## B3P2Sb [P3m1], ε_biax = +1.5% in the (0001) plane
HSE06 results
calculated smallest direct gap: 2.109 eV

## InGaAlN3 [P3m1]
B1WC results
calculated smallest direct gap: 1.899 eV

## InAl5P6 [R3], at the lattice parameters of InGa5P6
r2SCAN results
calculated smallest direct gap: 2.636 eV

## Ba2TlTaO6 [Fm-3m], under uniaxial strain of -1.6% in the [001] direction
HSE06 results
calculated smallest direct gap: 4.378 eV
energy relative to the unstrained cell: 2.126 meV/atom
uniaxial stress, positive in tension: -2.919 GPa

## lead metastannate (PbSnO3) [R-3]
HSE06 results
remark: doubtful: it relaxed to a cell whose proportions differ from the given one's by over 8%
calculated smallest direct gap: 4.495 eV
experimental value: PbSnO3 (Fd-3m): band gap = 2.8 eV (powder, UV-vis diffuse reflectance)

## calcium zinc oxysulfide (CaZnOS) [P6_3mc], +1.5% [11-20] uniaxial strain, lateral dimensions fixed
HSE06 results
calculated smallest direct gap: 3.964 eV
experimental value: unstrained CaZnOS (P63mc): band gap = 3.7 eV (experimental value quoted from Sambrook et al. 2007)

## lanthanum yttrium oxide (LaYO3) [R-3]
HSE06 results
calculated smallest direct gap: 5.873 eV

## ordered Ge0.25Si0.75 [P-6m2]
LDA+SOC results
calculated smallest direct gap: 0.588 eV

## LuAgSSe [R-3m]
r2SCAN results
calculated smallest direct gap: 1.946 eV

## In2GaAl3As6 [C222]
HSE06 results
calculated smallest direct gap: 1.633 eV

## ordered Si1.5Ge1.5N4 [R-3m]
HSE06 results
calculated smallest direct gap: 4.230 eV

## GaSCl [P2_1/m]
TASK results
calculated smallest direct gap: 4.152 eV

## WS2 [P63/mmc], on the lattice of WSe2
r2SCAN+rVV10 results
calculated smallest direct gap: 1.446 eV
experimental value: unstrained WS2 (P63/mmc): smallest direct gap = 2.0 eV (300 K, A exciton transition energy, exciton binding not added)

## arsenic trioxide (As2O3) [R3m]
HSEsol results
calculated smallest direct gap: 4.427 eV
experimental value: As2O3 (monoclinic, P21/c): band gap = 4.0 eV

## YScIn2N4 [P4mm], -2% biaxial strain in the (001) plane
HSE06 results
calculated smallest direct gap: 1.645 eV
energy relative to the unstrained cell: 10.28 meV/atom
mean in-plane stress, positive in tension: -6.626 GPa

## InGaSTe [Pm], ε_biax = -1% in the (001) plane
HSE06 results
calculated smallest direct gap: 1.802 eV

## ordered Sc0.5Al0.5N [R3m], +3% biaxial strain in (0001), no Poisson relaxation
LDA results
calculated smallest direct gap: 3.021 eV

## wurtzite indium antimonide, +3% shear deformation between [0001] and [1-100]
HSE12 results
calculated smallest direct gap: 0.577 eV
energy relative to the unstrained cell: 2.245 meV/atom
shear stress: 0.694 GPa
experimental value: unstrained InSb (F-43m): band gap = 0.16 eV

## ordered Mg0.5Zn0.5O [R-3m], under uniaxial strain of +1.6% in the [0001] direction
revM06 results
calculated smallest direct gap: 6.243 eV
experimental value: Mg0.5Zn0.5O (alloy, P63mc): band gap = 4.5 eV (film)

## BeCdSe2 [Pmn2_1]
r2SCAN results
calculated smallest direct gap: 1.965 eV

## ScNaSSe [R3m]
DD-r2SCANH results
calculated smallest direct gap: 3.660 eV

## Te2P2S [R-3m], on the lattice of Te2As2S
HSE06+D3 results
calculated smallest direct gap: 1.095 eV

## LiInSn2O6 [R3]
HSE06 results
calculated smallest direct gap: 3.420 eV

## Ga2Al2AsSb3 [R3m]
LAK results
remark: doubtful: the gap is so narrow that the bands may be crossed or inverted
calculated smallest direct gap: 0.060 eV